Simulation summary

| compound | symmetry | system | functional | remark | mean atomic volume [Å³/atom] | observed |
|---|---|---|---|---|---|---|
| BiSbO4 | Cmmm | at 12 GPa | PBEsol | - | 13.4 | BiSbO4 (C2/c) at ambient pressure: volume = 12.86 Å³/atom (293 K, diffraction) |
| rhombohedral ordered Sc₀.₈Al₀.₂N | R3̄m, rhombohedral | - | MACE-MPA-0+D3(BJ) (machine-learned potential) | - | 10.6 | - |
| β-zinc metaphosphate | - | -1% uniaxial strain along [010] | PET-OMat-S (machine-learned potential) | - | 14.0 | unstrained ZnP2O6 (Cc): volume = 13.17 Å³/atom (293 K, diffraction) |
| copper cobaltite spinel | - | +0.8% biaxial strain in the (001) plane | PBE | - | 9.6 | - |
| orthorhombic As₃GaIn₃P | Pmm2, orthorhombic | -3% biaxial strain in the (001) plane | PBEsol | - | 25.3 | - |
| tetragonal BiK₂O₆Sb | P4/mmm, tetragonal | at 4 GPa | SevenNet-0 (machine-learned potential) | - | 13.9 | - |
| W4Se7Te | Cm | -1.2% biaxial strain in the (100) plane | GFN1-xTB (tight binding) | - | 18.5 | - |
| monoclinic BaOSeZn | Pm, monoclinic | +3% biaxial strain in the (001) plane | PBE | - | 23.8 | - |
| Ti2Si3C3Sn2 | R3m | - | rev-vdW-DF2 | - | 15.7 | - |
| monoclinic Pb₅S₄Se₂Sn | C2/m, monoclinic | - | PET-OMAD-S (machine-learned potential) | - | 26.2 | - |
| tetragonal CaZrO₃ (calcium zirconium trioxide) | I4/mcm, tetragonal | - | MACE-MPA-0+D3(BJ) (machine-learned potential) | - | 13.4 | CaZrO3 (Pm-3m): volume = 12.99 Å³/atom (diffraction) |
| CsCl-type RuZr | - | - | optB88-vdW | - | 17.4 | volume = 17.16 Å³/atom (diffraction) |
| rhombohedral YF₃ (yttrium(III) fluoride) | R3̄c, rhombohedral | - | PET-OMat-S (machine-learned potential) | doubtful | 20.9 | YF3 (Pnma): volume = 11.96 Å³/atom (diffraction) |
| tetragonal K₂PdBr₄ (dipotassium tetrabromopalladate) | P4/mmm, tetragonal | - | PET-MAD-S 1.6 (machine-learned potential) | - | 33.9 | volume = 33.79 Å³/atom (diffraction) |
| wurtzite zinc monoselenide | P6₃mc, hexagonal | -1% biaxial strain in the (0001) plane | PET-MAD-S 1.6 (machine-learned potential) | - | 22.5 | unstrained ZnSe (P63mc): volume = 22.39 Å³/atom (diffraction) |
| cubic ordered Ba₀.₇₅Ca₀.₂₅F₂ | Pm3̄m, cubic | - | r2SCAN | - | 18.1 | - |